DFT results

With r²SCAN+rVV10, we obtain for K2HgSe2 (space group Ibam) (no spin) a volume of 31.9 Å³/atom.
With r2SCAN meta-GGA, we obtain for tetragonal Li<sub>2</sub>PdH<sub>2</sub> (space group I4/mmm) a volume of 9.8 Å³/atom.
Calculations on monoclinic YCu<sub>3</sub>O<sub>6</sub> (space group C2/m) (metal: Li, role: cathode) with r2SCAN meta-GGA yield a mean voltage with Li down to 1.5 V of 2.39 V, a capacity for Li down to 1.5 V of 642 mAh/g and a change of volume with Li down to 1.5 V of 40 %.
With HSE06 hybrid DFT, we obtain for tetragonal AgAlS<sub>2</sub> (space group P-4m2) a calculated band gap of 2.69 eV. In the lab, AgAlS2 (I-42d) shows a band gap of 3.19 eV (single crystal, 300 K, thermoreflectance).
Calculations on MnAuSn (space group F-43m) with r2SCAN meta-GGA yield a net magnetic moment of 1.40 μB/atom. Experimentally, it has a saturation moment per atom of 1.267 μB (saturation magnetisation).
Calculations on tetragonal NaCuS (space group P4/nmm) (compare: mixture) with DFT (PBEsol) yield a volume in PBEsol of 16.29 Å³ per atom and a formation energy in PBEsol of -0.647 eV per atom.
With r²SCAN+rVV10, we obtain for rhombohedral Lu<sub>3</sub>RhO<sub>6</sub> (space group R3) a volume of 12.7 Å³/atom.
With DFT (PBE), we obtain for CaIrO3-type NaNiF<sub>3</sub> a volume of 11.6 Å³/atom. Experimentally, it has a volume of 11.26 Å³/atom (293 K, diffraction).
With PBE0, we obtain for triclinic Na<sub>4</sub>FeO<sub>5</sub> (space group P-1) a band gap by PBE0 of 3.22 eV.
With r²SCAN+rVV10, we obtain for monoclinic RbSbTe<sub>2</sub> (space group C2/c) (remark: the crystal is unstable) an energy given off on taking up O2 of 4.90 eV per molecule.
With r2SCAN meta-GGA, we obtain for cubic HoAuSb (space group F-43m) a volume of 25.5 Å³/atom.
With r2SCAN meta-GGA, we obtain for Fe3C-type Pd<sub>3</sub>Si (spin-paired calculation) a formation energy of -0.61 eV/atom. When Pd3Si (Pnma) is measured, the formation enthalpy is -253 kJ/mol (298 K).
With r2SCAN meta-GGA, we obtain for rhombohedral RbIn<sub>2</sub>SbO<sub>6</sub> (space group R-3) a net magnetic moment of 0.00 μB/atom.
With HSE06 hybrid DFT, we obtain for beta-TeI a calculated band gap of 1.36 eV. When TeI (C2/m) is measured, the band gap is 0.78 eV (β, single crystal, thermal gap from conductivity, electrical conductivity vs temperature).
With r²SCAN+U, we obtain for monoclinic Ca<sub>2</sub>CrOsO<sub>6</sub> (space group P2<sub>1</sub>/m) a density of 6.21 g/cm³ and an energy above competing phases of 26 meV/atom.
With r²SCAN+rVV10, we obtain for monoclinic TlInSnS<sub>4</sub> (space group P2/m) a formation energy of -0.63 eV/atom.
With r2SCAN meta-GGA, we obtain for cubic K<sub>2</sub>RuOsO<sub>6</sub> (space group Fm-3m) a volume of 11.7 Å³/atom.
With r2SCAN meta-GGA, we obtain for hexagonal MoCoNi<sub>6</sub> (space group P6<sub>3</sub>/mmc) a net magnetic moment of 0.56 μB/atom.
Calculations on orthorhombic SrNdFeO<sub>4</sub> (space group Cmcm) with r²SCAN+U yield a volume of 13.3 Å³/atom.
Calculations on triclinic YThTaO<sub>6</sub> (space group P1) with HSE06 hybrid DFT yield a net magnetic moment of 0.00 μB/atom.
Calculations on tetragonal Rh<sub>4</sub>Cu<sub>2</sub>P<sub>3</sub> (space group I4/mmm) with r2SCAN meta-GGA yield a volume of 13.8 Å³/atom.
With r²SCAN+U, we obtain for Cs3Na2Ni2F12 (space group Cm) a density of 4.15 g/cm³ and an energy above competing phases of 67 meV/atom.
Calculations on monoclinic NiS<sub>4</sub> (space group P2/m) with HSE06+D3 yield a formation energy of -0.19 eV/atom.
With r2SCAN meta-GGA, we obtain for orthorhombic K<sub>2</sub>AgAs (space group Cmcm) a shear modulus of 12 GPa and a Young's modulus of 31 GPa.
With r²SCAN+rVV10, we obtain for monoclinic Ba<sub>2</sub>PI<sub>2</sub> (space group C2/m) a volume of 41.2 Å³/atom.
Calculations on CaNiSn (space group Pnma) with r2SCAN meta-GGA yield a volume of 20.8 Å³/atom.
Calculations on Ni10Si3O16 (space group R-3m) with r²SCAN+U yield a formation energy of -1.83 eV/atom.
With r2SCAN meta-GGA, we obtain for LiFe3O6 (space group R3) a volume of 9.5 Å³/atom.
With DFT (PBE), we obtain for Y2CoZn (space group Pmn21) a volume of 21.7 Å³/atom.
With HSEsol, we obtain for tetragonal TlGaSe<sub>2</sub> (space group I-4m2) a calculated least direct gap of 1.70 eV, a density of 7.08 g/cm³ and an energy above competing phases of 49 meV/atom. When TlGaSe2 (C2/c) is measured, the density is 6.4 g/cm³.
With r²SCAN+rVV10, we obtain for hexagonal Nd(OH)<sub>3</sub> (spin-paired calculation) a volume of 9.4 Å³/atom.
With an optimally tuned hybrid (PBE-based, from PBEsol's permittivity), we obtain for orthorhombic PrScO<sub>3</sub> (space group Cmcm) (permittivity: PBEsol) (remark: 4f levels left out) a calculated excess of the least direct gap over the band gap, by the optimally tuned hybrid of 0.37 eV, a tuned share of exact exchange at short range of 24.4 % and a spread of the Wannier function that it's tuned on of 1.29 Å².